Simulation summary

HSE06 predicts that cubic BP has a volume of 11.6 Å³ per atom. As measured, it has a volume of 11.68 Å³/atom (diffraction).